Q: What does r2SCAN meta-GGA give for Sr₂VO₄Cl [Pbcm, orthorhombic] (remark: without LO-TO splitting)?
A: The highest-frequency Γ mode without LO–TO splitting is 896 cm^-1.

Task: estimate the r2SCAN meta-GGA result for Y₆RhO₁₂ [R3̄, rhombohedral] (remark: without LO-TO splitting).
Answer: highest-frequency Γ mode without LO–TO splitting 650 cm^-1

Q: What does r2SCAN meta-GGA give for SrZnAs₂O₇ [P2₁/c, monoclinic] (remark: without LO-TO splitting)?
A: The highest-frequency Γ mode without LO–TO splitting is 903 cm^-1.

Task: estimate the r2SCAN+rVV10 result for Ca₂AsI [R3̄m, rhombohedral] (remark: without LO-TO splitting).
Answer: highest-frequency Γ mode without LO–TO splitting 236 cm^-1

Q: What does r2SCAN+rVV10 give for Nb2PdSe2S4 [C2/m] (remark: without LO-TO splitting)?
A: The highest-frequency Γ mode without LO–TO splitting is 379 cm^-1.

Q: What does r2SCAN meta-GGA give for K2BaNpO5 [Immm] (remark: has imaginary modes; without LO-TO splitting)?
A: The highest-frequency Γ mode without LO–TO splitting is 674 cm^-1.

Q: What does r2SCAN meta-GGA give for In₆MoO₁₂ [R3̄, rhombohedral] (remark: without LO-TO splitting)?
A: The highest-frequency Γ mode without LO–TO splitting is 783 cm^-1.

Q: What does r2SCAN+rVV10 give for C5H10ErNO8 [P21] (remark: without LO-TO splitting)?
A: The highest-frequency Γ mode without LO–TO splitting is 3258 cm^-1.

Q: What does r2SCAN meta-GGA give for Sr2NdCu2NbO8 [I4/mcm] (remark: has imaginary modes; without LO-TO splitting)?
A: The highest-frequency Γ mode without LO–TO splitting is 851 cm^-1.

Task: estimate the r2SCAN+rVV10 result for Ag₂ScInSe₄ [I4̄, tetragonal] (remark: without LO-TO splitting).
Answer: highest-frequency Γ mode without LO–TO splitting 277 cm^-1

Task: estimate the r2SCAN+rVV10 result for SrLaCuTeS₂ [Cmcm, orthorhombic] (remark: without LO-TO splitting).
Answer: highest-frequency Γ mode without LO–TO splitting 276 cm^-1

Task: estimate the r2SCAN+U result for Sr2Fe2O5 [Pbcm] (remark: without LO-TO splitting).
Answer: highest-frequency Γ mode without LO–TO splitting 705 cm^-1
In the lab, Sr2Fe2O5 (Ima2) shows a highest zone-centre phonon of 660 cm⁻¹ (Raman).

Q: What does r2SCAN meta-GGA give for Sn5O2(PO4)2 [P-1] (remark: without LO-TO splitting)?
A: The highest-frequency Γ mode without LO–TO splitting is 1086 cm^-1.

Q: What does r2SCAN+U give for orthoferrite TmFeO₃ (remark: without LO-TO splitting)?
A: The highest-frequency Γ mode without LO–TO splitting is 655 cm^-1.

Task: estimate the r2SCAN meta-GGA result for thiospinel MnSc₂S₄ (remark: without LO-TO splitting).
Answer: highest-frequency Γ mode without LO–TO splitting 363 cm^-1

Q: What does r2SCAN meta-GGA give for SrIrO₄ [Pbcm, orthorhombic] (remark: without LO-TO splitting)?
A: The highest-frequency Γ mode without LO–TO splitting is 753 cm^-1.